DFT results

rSCAN run on cubic perovskite barium metatitanate finished: volume = 12.8 Å³ per atom; vs experiment: volume 12.87 Å³/atom (diffraction)
GFN1-xTB (tight binding) run on NbSSe (P3m1, No. 156), (0001) plane strained biaxially by +1.6% finished: volume = 16.6 Å³ per atom